First-principles data

h-scandium nitride by DFT (PBE) → lowest zone-center optical phonon frequency (negative if imaginary) 224.7 1/cm
SnGe2SeTe2 in P3m1, no. 156 by HSE06@PBE → calculated direct gap E_g,dir 0.525 eV
NbW2Mo2 in Fmm2, no. 42, +1.5% biaxial strain parallel to (001) by DFT (PBE) → mean atomic volume 16.6 Å^3/atom
scheelite strontium tungstate in I4_1/a, no. 88, -3% biaxial strain parallel to (001) by DFT (PBEsol) → mean atomic volume 14.0 Å^3/atom
molybdenum sulfide selenide (MoSeS) in P-6m2, no. 187, +0.75% biaxial strain parallel to (0001) by GFN1-xTB (tight binding) (remark: doubtful: it relaxed to a cell whose proportions differ from the given one's by over 8%) → mean atomic volume 19.3 Å^3/atom
silver subfluoride (Ag2F) in P-3m1, no. 164 by DFT (PBEsol) → unit-cell parameter a 2.944 Å, unit cell dimension c 5.731 Å, mass per unit volume 9.063 g/cm^3, mean distance to the closest neighbouring atom 2.451 Å; vs experimental value: a = 2.996 Å (anti-CdI2 type), density = 8.6 g/cm³ (hexagonal)
Mo3SnTe8, 2D sheet by DFT (r2SCAN) → N(E) within ~0.2 eV of E_F 0.385 states/eV per atom
ordered Cd0.5Zn0.5Te in P3m1, no. 156, -0.5% biaxial strain parallel to (0001) by DFT (PBE) → average electron effective mass 0.07 m₀
HfNb2Mo3N6 in P3m1, no. 156, +3% [1-100] uniaxial strain by DFT (r2SCAN) → calculated electronic band gap 0.00 eV
MgNiF4 in Cmmm, no. 65 by LAK → max. atomic spin moment m_s 1.785 μ_B
Si4GeC3 in Cm, no. 8, -0.75% [010] uniaxial strain by DFT (PBE) → N(E) within ~0.2 eV of E_F 0.144 states/eV per atom, stress along the uniaxial loading direction (positive for tension) -2.201 GPa
strontium aluminum tantalate (Sr2AlTaO6) in P4/mmm, no. 123 by TPSS → calculated direct gap E_g,dir 1.779 eV
AlPb2NbO6 in Pmm2 by DFT (PBE) → formation enthalpy -2.12 eV/atom
B2 ScPt in Pm-3m, no. 221 by rev-vdW-DF2 → N(E) within ~0.2 eV of E_F 0.588 states/eV per atom, average electron speed at the Fermi level 7.577 10⁵ m/s, Voigt–Reuss–Hill shear modulus 44.77 GPa, Young's modulus E in the Hill approximation 121.8 GPa, elastic constant C11 185.3 GPa, elastic constant C12 125.2 GPa
RbAgIn2Br8 in P-1, no. 2, 2 GPa by DFT (PBE) → calculated electronic band gap 0.90 eV
ordered Ge1.5Si1.5N4 in C2, no. 5, applied [010]–[001] shear of +3% by HSE06@PBE → calculated electronic band gap 4.60 eV
BeBrF in Ima2 by PBE+D3(BJ) → mass per unit volume 2.773 g/cm^3, mean distance to the closest neighbouring atom 1.779 Å, unit-cell parameter a 4.804 Å, b lattice parameter 5.927 Å, unit cell dimension c 9.077 Å, F-site bond length averaged over the 2 nearest neighbours 1.567 Å
1T-hafnium diselenide by hybrid DFT (HSE06) → calculated direct gap E_g,dir 2.164 eV; vs experimental value: smallest direct gap = 2.02 eV (1T, reflectivity)
TaPtS4 in C2/m, no. 12 by PBE+D3(BJ) → mass per unit volume 7.322 g/cm^3, mean distance to the closest neighbouring atom 2.426 Å, unit-cell parameter a 12.48 Å, b lattice parameter 3.488 Å, unit cell dimension c 5.970 Å, β (conventional cell) 118.3 degrees
LiPb in Fd-3m, no. 227 by DFT-LDA → N(E) within ~0.2 eV of E_F 0.425 states/eV per atom, average electron speed at the Fermi level 6.181 10⁵ m/s
ordered Ge1.5Sn1.5N4 in R3, no. 146 by DFT (PBEsol) → mean atomic volume 13.2 Å^3/atom
manganese bismuth (MnBi) in P6_3/mmc, no. 194, +2.4% biaxial strain parallel to (0001) by rVV10 → mean atomic volume 24.4 Å^3/atom; vs experimental value: unstrained MnBi (P63/mmc): volume = 24.50 Å³/atom (diffraction)
sodium bismuth sulfide (NaBiS2) in R-3m, no. 166 by DFT (PBEsol) → unit-cell parameter a 4.015 Å, unit cell dimension c 20.18 Å, mass per unit volume 5.238 g/cm^3, mean distance to the closest neighbouring atom 2.842 Å, minimum first-shell distance around S 2.821 Å, longest S–X distance (X = first-shell neighbor) 2.907 Å
A7 antimony, uniaxial [11-20] strain of +1%, laterally clamped by WC (remark: doubtful) → N(E) within ~0.2 eV of E_F 0.079 states/eV per atom
ordered Ga0.125Al0.875P in R3m, no. 160 by PET-MAD-S 1.6+D3(BJ) (machine-learned potential) → K_0 82 GPa
Mo2SSe3, sheet by vdW-DF-cx → calculated electronic band gap 1.60 eV
GeSi2N4 in R3m, -1.2% uniaxial strain along [1-100] by GFN1-xTB (tight binding) (remark: doubtful) → harmonic average of the effective mass of holes over crystal directions 2.988 m₀
Rh3Al4 in Cm, no. 8 by DFT (PBEsol) → N(E) within ~0.2 eV of E_F 0.374 states/eV per atom
Sn2HfSiO8 in C2, no. 5 by MACE-MPA-0+D3(BJ) (machine-learned potential) → Voigt–Reuss–Hill shear modulus 12.08 GPa, Young's modulus E in the Hill approximation 27.90 GPa, isotropic Poisson ratio (VRH) 0.155, polycrystalline longitudinal sound velocity 2.684 km/s, isotropic aggregate V_S 1.716 km/s, elastic Debye temperature θ_D 209.3 K
HfMo5N6 in P-6m2, no. 187 by rSCAN → N(E) within ~0.4 eV of E_F 0.607 states/eV per atom
Sc2Ga2SbN5 in I-4m2, no. 119 by DFT-LDA → calculated electronic band gap 0.25 eV
HfSSe in C2/m, no. 12 by GW (G₀W₀@PBE) → calculated electronic band gap 1.29 eV